Crystal; Symmetry; System; Theory; Result; experimental value
TaTiC2; R-3m; W(Ta), 1 in every 8 substituted; PBEsol; density of states within about 0.4 eV of the Fermi energy 0.299 states/eV per atom; -
cubic strontium fluoride; Fm-3m; -; r2SCAN; average volume per atom 16.2 A^3/atom; volume = 16.26 Å³/atom (diffraction)